| Crystal | Space group | Case | experiment | Method | Result |
|---|---|---|---|---|---|
| KLiCoS2 | P21/c | element: Co | - | r2SCAN+U+V (U and V by linear response) | maximum local magnetic moment (r2SCAN+U+V) 2.56 μ_B |
| hexagonal O9 P3 Sc1 | P6̄c2 | - | O9 P3 Sc1 (I-43d): volume 14.33 Å³/atom (diffraction) | r2SCAN0 | average volume per atom 15 Å^3/atom |